r2SCAN run on Pd5Cd (P4/mmm) finished: min. optical phonon freq. at Γ (imag. as negative) = 69.77 cm^-1
SevenNet-0 (machine-learned potential) run on BaCaOSe (P63mc) finished: min. optical phonon freq. at Γ (imag. as negative) = 43.06 cm^-1
r2SCAN run on beta-silicon nitride finished: min. optical phonon freq. at Γ (imag. as negative) = 185.0 cm^-1, average high-frequency dielectric constant = 4.005, directionally averaged long-wavelength refractive index = 2.001, refractive index difference n_e − n_o = 0.021 [measured: electronic permittivity 4, refractive index 2.02 (β, single crystal, at 589 nm, in the basal plane, immersion)]
r2SCAN run on Cr7Ge (Pm-3) finished: min. optical phonon freq. at Γ (imag. as negative) = 163.2 cm^-1